First-principles data

ErCo₂Si₂ (I4/mmm) / r²SCAN, from the optical spectrum / plasma energy of the free electrons 4.11 eV
Rb₂PdF₆ (Fm3̄m) / r²SCAN / density 4.18 g/cm³ / energy above competing phases -67 meV/atom / cohesive energy 3.55 eV/atom
Cd₄BeTe₅ (I4̄) / AMSET without the carriers' screening of phonons (r²SCAN's bands fitted to HSE06's, with spin-orbit coupling) / Seebeck coefficient with 10¹⁹ electrons per cm³ at 900 K by AMSET -188 μV/K / rate at which polar phonons scatter electrons in the pure crystal at 900 K 96.1 per ps / share of polar phonons in the pure crystal's scattering of electrons at 900 K 93 %
ordered PbZr₀.₂₅Ti₀.₇₅O₃ (I4mm) / HSE / volume 13.8 Å³ per atom
Bi5In2O12 (C2/m) / r²SCAN / calculated band gap 0.00 eV
Ni₂B (dinickel boride) (I4/mcm), (211) surface plane, ISPIN = 1 / r²SCAN / work function 5.23 eV
YHfF₇ (P2₁), gap: own, wavelength: 589, thickness: 500 / r²SCAN / calculated height of the onset of absorption above the band gap 0.38 eV / calculated Kane energy of the transition across the least direct gap 0.00 eV / refractive index at 589 nm 1.45 / birefringence at 589 nm 0.012
CaZn₂Se₃ (Cc) / r²SCAN / volume 26.3 Å³ per atom
Cd3Te2S (P3m1) / perturbation theory (r²SCAN) / electronic permittivity, as AMSET was given it 7.1
Bi₂₄Nb₂O₄₁ (110) (P222) / r²SCAN (remark: perhaps lowered by a distortion) / surface energy 0.76 J/m²
KNa2 (P63/mmc) / r²SCAN / volume 49.4 Å³ per atom; vs measured: volume 49.76 Å³/atom (diffraction)
CaBi₂Te₄ (R3̄m), start: r²SCAN / GW (G₀W₀@r²SCAN) / calculated band gap 1.36 eV
CaSi₆N₈ (Imm2) / DD-r²SCANH / calculated band gap 5.38 eV
TaNbO2N2 (P21), (111) surface / r²SCAN / surface energy 1.50 J/m²
LiBO₂ (lithium metaborate) (I4̄2d) / r²SCAN, from the elastic constants / longitudinal sound speed of a polycrystal 10.72 km/s / shear sound speed of a polycrystal 6.46 km/s / Debye temperature from the elastic constants 1092 K
orthorhombic lanthanum gallate (121) / r²SCAN / ionization energy 6.40 eV
Lu₂ZrO₅ (Cmcm) / r²SCAN / lattice thermal conductivity in its best direction at 300 K by the Boltzmann equation in r2SCAN 13.90 W/(m K)
Ba₂Sc₂O₅ (Pbam) / r²SCAN with independent particles and HSE06's gap, where absorption reaches 1 per μm (remark: by direct transitions alone, 0.60 eV above the indirect gap) / photon energy at which absorption reaches 1 per μm 4.77 eV
Hg₃SeS₂ (Imm2) / r²SCAN+rVV10 / width of the hyperbolic range of photon energy 0.00 eV / chroma C* 4 / lightness L* 61 / redness a* -1 / yellowness b* -4 / share of sunlight that a flat surface absorbs 72 %
Ag4Au5Ga2 (Pbam) / Meep, on r²SCAN / wire-grid extinction ratio at 193 nm 14.7 dB / wire-grid transmittance at 193 nm 25 %
SrCdBiH (P4/nmm) / HSE / highest vibration at Γ, without the longitudinal shift, in HSE06 748 cm⁻¹ / scattering efficiency of the strongest Raman line above 50 cm⁻¹ in HSE06 7354.9 10⁻⁹ per cm and steradian / scattering efficiency of all the Raman lines above 50 cm⁻¹, longitudinal ones aside, in HSE06 14562.7 10⁻⁹ per cm and steradian / share of the strongest Raman line in the spectrum's area, in HSE06 51 %
Mg₄Sb₂O₉ (P3̄c1) / r²SCAN / formation energy -2.38 eV per atom
orthorhombic InS (Pnnm), start: r²SCAN / G₀W₀@r²SCAN / least direct gap by G0W0 from r2SCAN 2.52 eV / excess of the least direct gap over the band gap by G0W0 from r2SCAN 0.57 eV; vs measured: smallest direct gap 2.44 eV (single crystal, 300 K, optical measurements)
Sr₃ZnO₄ (0001) (R3̄c) / r²SCAN / surface energy 0.73 J/m²